Simulation summary

GGA-PBEsol predicts that CuRh2O4 (No. 227) (remark: doubtful) has a DOS within ~0.4 eV of E_F of 0.643 states/eV per atom and a spin polarization P close to the Fermi level of -27.71 %. r²SCAN predicts that Li3SbO4 (No. 139) ((001) in-plane biaxial strain of +2.4%, no out-of-plane cell relaxation) has a mean clamped-ion dielectric constant of 3.879, a n_∞ (orientational average) of 1.970 and an optical anisotropy Δn (n_e − n_o) of -0.064. GGA-PBEsol gives K2MoCl6 (No. 225) (ε_biax = +1.5% in the (111) plane) a total magnetic moment per atom of 0.22 μ_B/atom. GGA-PBE predicts that MgZn2O3 (No. 44) (under +3.6% shear between [001] and [100]) has a calculated band gap of 1.39 eV. Experimentally, MgZn2O3 (alloy, P63mc) has a band gap of 3.99 eV (film, optical transmission).